DFT results

formula	symmetry	system	theory	remark	volume [Å³/atom]	experiment
La2Ag2SiZn	P3m1, No. 156	-	r²SCAN	-	24.1	-
Sr4BiTeSBr	I-4m2	-	rVV10	-	34.9	-
Ta4MoPd	P4/mmm, No. 123	-	MACE-MPA-0 (machine-learned potential)	-	17.3	-
Zr3Co	Cmcm, No. 63	-	EAM (force field)	doubtful: it relaxed to a cell whose proportions differ from the given one's by over 8%	19.5	volume = 19.83 Å³/atom (diffraction)
ordered Mg0.4Cd0.6S	R3m, No. 160	at p = 0.5 GPa	PET-OMat-S (machine-learned potential)	-	24.7	-
TiNb2Si2C5	P3m1	-	HSE06	-	12.3	-
CaV2PdO8	P-3	-	r²SCAN+D3(BJ)-ATM	-	12.9	-
CsRbPdF4	Pmmm	-	r²SCAN	-	22.7	-
NaGaSe2	I-42d	-	HSE06	-	26.8	-
Sr2ThCu2S5	C2/m, No. 12	-	r²SCAN	-	22.5	-
MoCu2	P6/mmm, No. 191	-	HSE06	-	12.9	-
CuInSiTe4	I-4	-	GGA-PBEsol	-	30.3	-